DFT results

When HgCdBeSe3 (space group P3m1) ((0001) in-plane biaxial strain of +1%) is calculated with r2SCAN, the average volume per atom is 25.4 Å³/atom.
We ran MACE-MPA-0 (machine-learned potential) on Cu2Pd2In3Sn (space group Pmm2) and found that its average volume per atom is 18.8 Å³/atom.
We ran HSE06+D3 on C4H4N8 (space group P21/c) (external pressure of 1 GPa) and found that its average volume per atom is 9.8 Å³/atom. Experimentally, C4H4N8 (P21/c) at ambient pressure has a volume of 10.39 Å³/atom (93 K, diffraction).
When Ag2PdY3 (space group P4/mmm) is calculated with r2SCAN, the average volume per atom is 23.0 Å³/atom.
When Hg2SrBaP2 (space group P-3m1) is calculated with r2SCAN, the average volume per atom is 27.3 Å³/atom.
We ran LDA on Rb3NbO4 (space group I-42m) and found that its average volume per atom is 22.6 Å³/atom.
We ran optB88-vdW on GeSb (space group R3m) and found that its average volume per atom is 30.2 Å³/atom.
We ran r2SCAN on Ni2PtCoSi4 (space group I4mm) (I4mm configuration, 20% heteroatomic pairs) and found that its average volume per atom is 12.0 Å³/atom.
When InAlSr6O2 (space group Fm-3m) ((001) in-plane biaxial strain of -1.5%) is calculated with r2SCAN, the average volume per atom is 27.7 Å³/atom.
We ran r2SCAN on MoTa3Si2 (space group Fmm2) and found that its average volume per atom is 15.7 Å³/atom.
We ran PBEsol+D3 on PbSn4 (space group P-3m1) and found that its average volume per atom is 26.5 Å³/atom.
When TiZrMg2O6 (space group R3) ((11-20) in-plane biaxial strain of -1.2%) is calculated with CHGNet 0.3.0 (machine-learned potential), the average volume per atom is 11.0 Å³/atom.
When Ga4N3P (space group R3m) (external pressure of 6 GPa) is calculated with r2SCAN, the average volume per atom is 12.9 Å³/atom.
We ran PET-OMAD-S (machine-learned potential) on SiTe2 (space group Pa-3) (-0.8% uniaxial strain parallel to [111]) and found that its average volume per atom is 25.5 Å³/atom.
When Ga7Ti (space group Fm-3m) ((001) in-plane biaxial strain of -1%) is calculated with HSEsol, the average volume per atom is 16.1 Å³/atom.
We ran r2SCAN on Ga5NPAs3 (space group Cm) (external pressure of 6 GPa) and found that its average volume per atom is 18.4 Å³/atom.